Simulation summary

formula	symmetry	system	functional	remark	result	experimental value
AgNiO2	R-3m	at 5 GPa	PBE	-	calculated energy band gap 0.0 eV	-
PtOSe	P3m1	-	r2SCAN	doubtful: the gap is so narrow that the bands may be crossed or inverted	calculated direct gap Eg,dir 0.943 eV	-
YCoGa5	P4/mmm	-	PET-OMAD-S (machine-learned potential)	-	volume 17 Å³/atom	-
SnGeSiN4	Cm	-	PBEsol	-	conduction-band effective mass 0.28 mₑ	-
InGaPSb	P3m1	-1% biaxial strain in the (0001) plane	PBE	without LO-TO splitting	top zone-centre optical mode 296 1/cm	-
cubic TlI	-	-	LDA	-	shear modulus (VRH average) 11.49 GPa; VRH Young's modulus 30.29 GPa; energy relative to the Cmcm phase 21.60 meV atom⁻¹; Poisson's ratio νH in the Hill approximation 0.318; speed of sound (longitudinal, polycrystalline) 2.320 km s⁻¹	-
CrAlO2Cl2	Pmm2	+3% uniaxial strain along [010]	LDA (VWN)	-	magnetization M 0.5 Bohr magnetons per atom	-
zinc-blende AlAs	F-43m	at 3 GPa	PBE+D3(BJ)	-	volume 22 Å³/atom	AlAs (F-43m) at ambient pressure: volume 22.67 Å³/atom (diffraction)
wurtzite CrSe	-	-	r2SCAN	-	magnetization M 2.0 Bohr magnetons per atom	-
GeSiO4	Imm2	-	LDA	-	calculated direct gap Eg,dir 4.157 eV	-
Y3AlN4	Cmmm	Immm order with 42% unlike pairs	PW91	doubtful: it includes the strain energy of another functional's geometry	total energy with respect to the Cmmm-ordered phase 0.005 meV atom⁻¹	-
CoNi3Si4	R3	-	PBE	-	density of states within about 0.2 eV of the Fermi energy 0.311 states/eV per atom	-
CaCuO2	P4/mmm	-	PBE	-	density of states within about 0.2 eV of the Fermi energy 0.185 states/eV per atom; Fermi-surface average of vF 6.482 10⁵ m/s	-
Na3Li3As2	P3m1	-	PET-MAD-S 1.6 (machine-learned potential)	-	volume 21 Å³/atom	-
SrAl2GeO6	P4/mmm	at 2 GPa	HSE06	-	calculated energy band gap 0.0 eV	-
cubic SrTiO3	-	+1.6% uniaxial strain along [111]	PBE+U	-	strain energy Es 2.634 meV atom⁻¹; applied uniaxial stress (σ > 0 for tension) 4.265 GPa	-